Q: What does r2SCAN give for Au7Co (Fm-3m) (on the lattice of Ir7Co)?
A: The average DOS within approximately ±0.2 eV of the Fermi level is 0.311 states/eV per atom, the spin polarization near the Fermi level is -16.14 %, the elastic tensor component C$_{11}$ is 452.5 GPa, the elastic tensor component C$_{12}$ is 397.5 GPa, the elastic tensor component C$_{44}$ is 105.2 GPa and the largest single-site spin moment (m$_{max}$) is 1.952 μ_B.

Task: estimate the r2SCAN result for V$_{3}$Pd$_{2}$Pt (P4/mmm) (+1.6% [110] uniaxial strain).
Answer: average DOS within approximately ±0.2 eV of the Fermi level 0.808 states/eV per atom, energy relative to the unstrained structure 1.870 meV atom⁻¹ and uniaxial normal stress (compression negative) 2.681 GPa

Q: What does HSE06 give for HfZrNbSb (I4/mmm)?
A: The average DOS within approximately ±0.2 eV of the Fermi level is 0.435 states/eV per atom.

Task: estimate the HISS result for HfTe (P4/nmm) (biaxially strained by +3.6% in the (001) plane).
Answer: average DOS within approximately ±0.2 eV of the Fermi level 0.503 states/eV per atom and average band velocity magnitude at E$_{F}$ 3.005 10⁵ m/s

Q: What does r²SCAN+rVV10 give for Ta$_{7}$Co (Im$\bar{3}$m)?
A: The average DOS within approximately ±0.2 eV of the Fermi level is 1.002 states/eV per atom.

Task: estimate the GW (G0W0 from PBE) result for CsCl-type RhIn (Pm-3m) (+1% biaxial strain in the (110) plane).
Answer: average DOS within approximately ±0.2 eV of the Fermi level 0.591 states/eV per atom and average band velocity magnitude at E$_{F}$ 3.785 10⁵ m/s

Task: estimate the PBEsol result for Hf$_{3}$Si (Cmcm).
Answer: average DOS within approximately ±0.2 eV of the Fermi level 0.620 states/eV per atom

Q: What does LDA give for NiZnAs (P4/nmm)?
A: The average DOS within approximately ±0.2 eV of the Fermi level is 0.436 states/eV per atom.

Q: What does PBEsol give for TiRuAl3 (P3m1)?
A: The average DOS within approximately ±0.2 eV of the Fermi level is 0.453 states/eV per atom.

Q: What does r2SCAN give for double perovskite barium ferromolybdate (Fm$\bar{3}$m) (-1.6% biaxial strain in the (110) plane)?
A: The average DOS within approximately ±0.2 eV of the Fermi level is 0.175 states/eV per atom, the spin polarization near the Fermi level is -100 %, the largest single-site spin moment (m$_{max}$) is 3.887 μ_B, the energy relative to the unstrained structure is 7.185 meV atom⁻¹ and the average in-plane stress (σ$_{xx}$ + σ$_{yy}$)/2 (tensile > 0) is -5.316 GPa.
Experiment gives Ba2FeMoO6 (Fm-3m) an ordered moment of 4.1 μB (for Fe, give or take 0.1, at 10 K, by neutron diffraction, on a powder).

Task: estimate the HSE06 result for LiTiPb2O6 (R3) (+3% uniaxial strain along [1-100]).
Answer: average DOS within approximately ±0.2 eV of the Fermi level 0.186 states/eV per atom

Q: What does PBEsol give for Co$_{2}$PtGeSi$_{2}$ (P4/mmm) (in the Co$_{2}$NiGeSi$_{2}$ lattice)?
A: The average DOS within approximately ±0.2 eV of the Fermi level is 0.792 states/eV per atom.

Task: estimate the SOGGA result for Y$_{4}$Cu$_{2}$ZnGa (R$\bar{3}$m).
Answer: average DOS within approximately ±0.2 eV of the Fermi level 0.947 states/eV per atom

Q: What does PBEsol give for MnCo (Pm$\bar{3}$m) (+3% [001] uniaxial strain)?
A: The average DOS within approximately ±0.2 eV of the Fermi level is 0.922 states/eV per atom, the average band velocity magnitude at E$_{F}$ is 3.113 10⁵ m/s, the spin polarization near the Fermi level is 81.34 %, the largest single-site spin moment (m$_{max}$) is 2.750 μ_B, the E$_{MAE}$ (easy axis > 0) is 0.022 meV atom⁻¹ and the uniaxial magnetocrystalline anisotropy constant K$_{u}$ (positive for easy axis) is 0.319 MJ/m³.

Task: estimate the PBEsol result for CsCl-type AgLa (remark: doubtful: the average over energy may be far from the value at the Fermi level itself, and can even change the other way).
Answer: average DOS within approximately ±0.2 eV of the Fermi level 1.064 states/eV per atom

Q: What does HSE06 give for Nb$_{3}$MoC$_{2}$N$_{2}$ (P3m1)?
A: The average DOS within approximately ±0.2 eV of the Fermi level is 0.187 states/eV per atom.

Q: What does r2SCAN give for Mo$_{2}$NiCo (P4/mmm) (remark: doubtful)?
A: The average DOS within approximately ±0.2 eV of the Fermi level is 0.843 states/eV per atom, the average band velocity magnitude at E$_{F}$ is 3.329 10⁵ m/s, the G$_{VRH}$ is 116.5 GPa, the aggregate Young's modulus Y (VRH) is 305.0 GPa, the elastic tensor component C$_{11}$ is 352.7 GPa and the elastic tensor component C$_{12}$ is 265.7 GPa.

Task: estimate the SG4 result for Au$_{3}$B$_{2}$ (Imma) (in the Ir$_{3}$B$_{2}$ lattice).
Answer: average DOS within approximately ±0.2 eV of the Fermi level 0.346 states/eV per atom

Q: What does r2SCAN give for WCo4 (I4/m)?
A: The average DOS within approximately ±0.2 eV of the Fermi level is 0.724 states/eV per atom, the spin polarization near the Fermi level is -66.91 %, the G$_{VRH}$ is 104.8 GPa, the aggregate Young's modulus Y (VRH) is 275.0 GPa, the elastic tensor component C$_{11}$ is 367.5 GPa and the elastic tensor component C$_{12}$ is 184.3 GPa.

Task: estimate the PBEsol result for RhCo$_{3}$ (Imm2).
Answer: average DOS within approximately ±0.2 eV of the Fermi level 1.053 states/eV per atom, average band velocity magnitude at E$_{F}$ 2.875 10⁵ m/s, spin polarization near the Fermi level -28.82 %, largest single-site spin moment (m$_{max}$) 1.714 μ_B, E$_{MAE}$ (easy axis > 0) -0.046 meV atom⁻¹ and uniaxial magnetocrystalline anisotropy constant K$_{u}$ (positive for easy axis) -0.651 MJ/m³

Q: What does r2SCAN give for Pd$_{2}$CuSn$_{4}$ (R$\bar{3}$m) ((11$\bar{2}$0) in-plane biaxial strain of +3%, no out-of-plane cell relaxation)?
A: The average DOS within approximately ±0.2 eV of the Fermi level is 0.384 states/eV per atom, the energy relative to the unstrained structure is 21.93 meV atom⁻¹ and the average in-plane stress (σ$_{xx}$ + σ$_{yy}$)/2 (tensile > 0) is 5.179 GPa.

Q: What does LDA give for SiSe$_{3}$ (P2$_{1}$/m)?
A: The average DOS within approximately ±0.2 eV of the Fermi level is 0.241 states/eV per atom.

Q: What does LDA give for Ca$_{2}$Co$_{3}$Cd (R$\bar{3}$m) (120° spin configuration)?
A: The average DOS within approximately ±0.2 eV of the Fermi level is 1.349 states/eV per atom, the largest single-site spin moment (m$_{max}$) is 0.786 μ_B and the total energy relative to the calculation initialised with parallel magnetic moments is 117.1 meV per Co atom.

Task: estimate the LAK result for CSe$_{2}$ (P$\bar{3}$m1).
Answer: average DOS within approximately ±0.2 eV of the Fermi level 0.571 states/eV per atom and average band velocity magnitude at E$_{F}$ 6.175 10⁵ m/s